When monoclinic AgCrHfS<sub>4</sub> [No. 10] (+0.8% uniaxial strain along [100]) is calculated with PBEsol, the largest local magnetic moment (spin contribution) is 2.772 μ_B, the elastic strain energy is 0.361 meV per atom and the σ<sub>uniaxial</sub> (tensile > 0) is 0.802 GPa. Measurements on NaBr (NaCl structure, Fm-3m) find a band gap of 7.5 eV. We ran HSE06@PBE on CsCl-type sodium bromide and found that its theoretical E<sub>g</sub> (direct) is 4.768 eV. When La2Pd2Pb [P4/mbm] is calculated with PET-MAD-S 1.6 (machine-learned potential), the lowest ω<sub>opt</sub>(Γ) (< 0 if imaginary) is 45.47 cm^-1. We ran r2SCAN+rVV10 on tetragonal BaPbSn<sub>2</sub>O<sub>6</sub> [No. 123] (-1.6% uniaxial strain along [110]) and found that its V/N is 13.6 A^3/atom. Measurements on BiSe (Fm-3m) find a volume of 26.87 Å³/atom (diffraction). When rocksalt bismuth monoselenide is calculated with PET-MAD-S 1.6 (machine-learned potential), the V/N is 28.8 A^3/atom. As measured, unstrained Ti3Ag (P4/mmm) has a volume of 17.31 Å³/atom (diffraction). We ran PET-OMat-S (machine-learned potential) on Ti3Ag [Pm-3m] (+2% biaxial strain in the (001) plane) and found that its V/N is 17.4 A^3/atom. We ran PBEsol on tetragonal HfZrN<sub>2</sub> [No. 123] and found that its V/N is 11.6 A^3/atom. We ran HSE06 on tetragonal LiCa<sub>2</sub>LaTi<sub>4</sub>O<sub>12</sub> [No. 139] and found that its theoretical E<sub>gap</sub> is 3.44 eV. We ran PW91 on rhombohedral Mn<sub>3</sub>CuO<sub>4</sub> [No. 166] and found that its density of states within about 0.2 eV of the Fermi energy is 0.481 states/eV per atom, its electron spin polarization in an energy window around E<sub>F</sub> is 54.08 % and its largest local magnetic moment (spin contribution) is 3.944 μ_B. When monoclinic SnWS<sub>2</sub>Se<sub>2</sub> [No. 10] (at 2 GPa) is calculated with optB88-vdW, the theoretical E<sub>gap</sub> is 0.00 eV. We ran PBE on trigonal ZnHgSeTe [No. 156] and found that its B<sub>0</sub> is 42 GPa. We ran PET-OMAD-S (machine-learned potential) on trigonal Sn<sub>2</sub>Ge<sub>3</sub>Si<sub>3</sub> [No. 156] (remark: without LO-TO splitting) and found that its highest Γ-point phonon frequency is 436 cm^-1.